## PdF4 (Fdd2, #43)
r2SCAN results
lowest ω_opt(Γ) (< 0 if imaginary): 64.14 cm-1
one-third of the trace of the high-frequency dielectric tensor: 4.038
polarization-averaged long-wavelength refractive index: 2.009

## RuLaBa2O6 (R-3, #148)
GAM results
remark: not the ground state
total magnetic moment per atom: 0.30 μ_B/atom

## AlIrRuTa (Pmmm, #47), on the lattice of TaRuIrCo
SOGGA results
electronic density of states near the Fermi level (within about 0.2 eV): 0.745 states/eV per atom
mean Fermi speed: 4.241 10⁵ m/s

## Zn2AgPd (Fm-3m, #225)
N12 results
remark: without LO-TO splitting
highest-frequency Γ mode without LO–TO splitting: 172 cm-1

## Ta5Ag (P2/m)
EAM (force field) results
volume per atom: 18.2 A^3/atom

## Sc6BiSbPS3 (C2)
HSE06 results
calculated E_gap: 0.00 eV

## CdZn3S4 (Amm2), +1.6% biaxial strain in the (001) plane
PBEsol results
calculated E_gap: 1.59 eV
observed: Cd0.25Zn0.75S (alloy, P63mc): band gap 3.2 eV (film, optical absorption)

## InAsS3 (C2/m)
r²SCAN+D3(BJ) results
remark: doubtful
reciprocal of the direction-averaged inverse hole effective mass: 0.672 m₀